Computed values

MoAs in P63/mmc, neutral As interstitial, 32-atom cell
functional: DFT (PBE)
near-Fermi-level density of states (DOS, window half-width ≈ 0.4 eV): 0.501 states/eV per atom

(100)-oriented Al2GaSb2As surface in #44, film thickness 6.4 Å
functional: PBE+D3
remark: doubtful: it includes the strain energy of another functional's geometry
surface energy: 0.76 J/m2

(11-20)-oriented AlZn surface in #166, film thickness 7.2 Å
functional: SevenNet-l3i5 (machine-learned potential)
surface energy: 0.81 J/m2

zirconium dioxide in #68, F substituting for O, biaxial ε∥ = +1.5% on (110), 25% F
functional: hybrid DFT (HSE06)
remark: doubtful: the moment doesn't fit the electron count, so bands are partly filled on this k-mesh
calculated largest Eg near the Fermi energy: 4.266 eV
calculated E_gap (HOMO-LUMO): 0.000 eV
net magnetic moment of the simulation cell (spin only): 0.750 Bohr magnetons
highest spin magnetic moment among all atomic sites: 0.224 Bohr magnetons
experiment: undoped ZrO2 (phase not stated): band gap = 5.8 eV (indirect)

(001)-oriented alpha-cristobalite silica surface in #92, film thickness 12.4 Å
functional: DFT (PBE)
CBM depth below vacuum: 4.37 eV
experiment: SiO2 (amorphous): electron affinity = 0.9 eV (300 K, approximate)

VSiC2 in #156, Ga substituting for Si, on 1 of 9 sublattice sites
functional: DFT (PBE)
substitution energy: 1.13 eV

(101)-oriented PtSi4 surface in #125, film thickness 3.6 Å
functional: DFT (PBE)
surface energy: 0.74 J/m2

(11-20)-oriented gallium phosphide surface in #166, film thickness 5.8 Å
functional: DFT (PBE)
mean nearest-neighbour distance: 2.287 Å
film thickness (nucleus to nucleus): 4.305 Å
shortest interatomic contact: 2.179 Å

tetragonal zirconium trialuminide
functional: DFT (PBEsol)
V/N: 17.1 Å^3/atom
experiment: volume = 17.34 Å³/atom (diffraction)

ordered Mg0.125Cd0.5Zn0.375O in #6, Ga substituting for Cd (site 2 of 4), x_Ga = 12.5%
functional: DFT (r2SCAN)
unit cell dimension a: 8.022 Å
b: 3.400 Å
lattice parameter c: 8.090 Å
avg. dopant–NN distance (4 neighbors): 1.889 Å
relative change in volume per atom: -1.740 %

(001)-oriented B20 cobalt monosilicide surface in #198, film thickness 8.9 Å
functional: DFT (PBEsol)
work function Φ: 4.48 eV
experiment: CoSi (P213): work function = 4.87 eV (polycrystal)

Sn2Au7Rb4 in #166
functional: DFT (r2SCAN)
V/N: 30.5 Å^3/atom
experiment: volume = 29.88 Å³/atom (diffraction)